Computed values

compound	symmetry	case	expt.	functional	V/N [Å³/atom]
ScBr2I	C2/m	-	-	vdW-DF2	36.0
In4AsP2Te	Cmmm	-	-	DFT-PBEsol	23.0
S	C2221	+0.75% equibiaxial strain in (001)	unstrained S (Fddd): volume 25.52 Å³/atom (diffraction)	PET-OMAD-S+D3(BJ) (machine-learned potential)	21.6
CuAu3Ag8	C2/m	-	-	SOGGA	16.0
In2AlGaS4	I-42m	-	-	r2SCAN+SOC	22.9
CuPdAsO	P4/nmm	-	-	DFT-r2SCAN	16.5
chalcopyrite ZnSiN2	-	-	-	DFT (LDA)	10.0
Sc2NiSb	Amm2	-	-	DFT-r2SCAN	20.1
TiSi4C5	I-4	+1.2% equibiaxial strain in (001)	-	MS0	11.1
strontium titanium lead oxide Sr2TiPbO6	C2/m	-	-	DFT-r2SCAN	13.3
TiCdAg2Se2Te2	Fmm2	-	-	DFT-PBEsol	28.3
rocksalt YN	Fm-3m	+0.5% equibiaxial strain in (001)	unstrained YN (Fm-3m): volume 14.50 Å³/atom (diffraction)	PET-OMAD-S (machine-learned potential)	14.4
Y-Zn-Pt compound Y2ZnPt3	R-3m	-	-	DFT-PBEsol	18.0
barium gold arsenide Ba2AuAs	R-3m	-	-	SCAN+rVV10	36.8
Pb2CaSrTeSe2S	Pm	-	-	DFT-HSE06	29.8
Mg-Sc-Y-Al compound MgScYAl	F-43m	-	-	DFT (LDA)	21.4